With rVV10, we obtain for HgSnSe (Cmme, orthorhombic) (+2% biaxial strain parallel to (001), zero out-of-plane strain) a density of states N(E) averaged over approximately E$_{F}$ ± 0.2 eV of 0.126 states/eV per atom and a mean biaxial stress (tension positive) of 1.688 GPa. Calculations on Zn$_{5}$S$_{2}$Se$_{3}$ (Imm2, orthorhombic) with HSE yield a theoretical smallest direct gap of 2.673 eV. Experimentally, ZnS0.4Se0.6 (alloy, F-43m) has a band gap of 2.83 eV (film, optical transmittance). With r²SCAN, we obtain for Si$_{4}$GeSn$_{3}$ (Cmm2, orthorhombic) (+4.5% biaxial strain parallel to (001), zero out-of-plane strain) a theoretical VBM–CBM gap of 0.00 eV. With r2SCAN+D4, we obtain for BaZnSi (P6$_{3}$/mmc, hexagonal) a heat of formation of -0.45 eV per atom.